Simulation summary

[PBEsol+D3] BaCdOS (P63mc), (11-20) surface, 4.2 Å film: VBM depth below vacuum = 4.22 eV
[vdW-DF2] Ag2PdSnF8 (P-1), (110) facet, 7.5 Å thick: VBM depth below vacuum = 7.12 eV
[r²SCAN] Ba2SnTe3 (C2/c), (001) facet, 13.6 Å thick: VBM depth below vacuum = 4.08 eV
[HISS] CrTe2I (C2/m), sheet, 1 layer: VBM depth below vacuum = 5.95 eV
[HSE06] MgRuO4, slab model of the (001) surface, ca. 10 Å thick, in the ordered crystal's own setting: VBM depth below vacuum = 6.72 eV
[LDA] rutile TiO2 (P4_2/mnm), (001) facet, 5.9 Å thick: VBM depth below vacuum = 6.86 eV; vs observed: ionisation energy = 7.36 eV (single crystal, (001) face, photoelectron spectroscopy)
[N12-SX] Si (P2_1/m), (010) facet, d_slab = 5.8 Å, hydrogen termination: VBM depth below vacuum = 5.70 eV
[r²SCAN+rVV10] CdSnWO6 (P4_2nm), (100) facet, 9.7 Å thick: VBM depth below vacuum = 7.84 eV
[r²SCAN+rVV10] Al2S3, Zn_Al center (6-fold site) in a sheet, 1/8 substitution (remark: doubtful): VBM depth below vacuum = 6.75 eV
[HISS] Cd3ZnS4 (R3m), (11-20) facet, 4.0 Å thick: VBM depth below vacuum = 7.01 eV
[r²SCAN+SOC] Ga4AlN2P3 (R3m), (11-20) facet, 5.4 Å thick: VBM depth below vacuum = 5.48 eV
[SCAN] LiMgInO3 (Imm2), (010) facet, 10.7 Å thick: VBM depth below vacuum = 5.67 eV
[LDA] Cs2MoOBr5 (I4mm), (100) facet, 15.0 Å thick: VBM depth below vacuum = 5.37 eV
[PBEsol] MgCd2Se3 (C2/m), (110) facet, 11.2 Å thick: VBM depth below vacuum = 4.96 eV
[r²SCAN+rVV10] half-Heusler VRuSb (F-43m), (110) facet, 12.7 Å thick: VBM depth below vacuum = 4.47 eV
[r²SCAN+rVV10] Sr2Zn2GeSn (P-6m2), (11-20) facet, 4.5 Å thick: VBM depth below vacuum = 3.27 eV
[HSE06] Sn3As2S6 (P-3), (10-11) surface, 4.4 Å film: VBM depth below vacuum = 4.90 eV
[PBEsol] YTaO4 (I41md), (100) surface, 10.4 Å film: VBM depth below vacuum = 6.65 eV
[r²SCAN] Cs2SbOF5 (I4mm), (100) facet, 12.6 Å thick: VBM depth below vacuum = 6.27 eV
[PBEsol] CuSnSbSe3 (P2_1/m), (010) facet, 8.0 Å thick: VBM depth below vacuum = 4.90 eV
[HSE06] TlHF2 (I4/mcm), (100) facet, 5.9 Å thick: VBM depth below vacuum = 7.86 eV
[r²SCAN+SOC] Cd3Zn3S4Se2 (C2), (100) facet, 18.1 Å thick: VBM depth below vacuum = 6.10 eV
[HSE12s] AlAsSiS, Ga_Al center in a sheet, 1/12 substitution (remark: doubtful): VBM depth below vacuum = 6.36 eV
[MVS] Ca3N2 (P-3m1), (11-20) facet, 11.5 Å thick: VBM depth below vacuum = 2.86 eV
[r²SCAN+rVV10] BaAlSnH (P3m1), (11-20) facet, 6.9 Å thick: VBM depth below vacuum = 3.94 eV
[HSEsol] FrTlCl3, slab model of the (110) surface, approximately 8 Å thick, with I on the outermost Cl sites: VBM depth below vacuum = 5.96 eV
[r²SCAN+D4] Cd2Zn2S3Se (R3m), (11-20) facet, 8.0 Å thick: VBM depth below vacuum = 6.17 eV
[rSCAN] BaPbCl4 (P4/mmm), (101) surface, 8.2 Å film: VBM depth below vacuum = 7.22 eV
[HSE06] WTe2, sheet: VBM depth below vacuum = 5.00 eV
[r²SCAN+D3(BJ)] CsNaPtAs2 (Cmcm), (100) facet, 6.8 Å thick: VBM depth below vacuum = 1.54 eV
[r²SCAN+D4+SOC] In5N4P (R3m), (11-20) surface, 5.4 Å film: VBM depth below vacuum = 5.12 eV
[MS1] Na3Sr3Sb2Bi (P-62m), (10-10) surface, 21.3 Å film: VBM depth below vacuum = 2.78 eV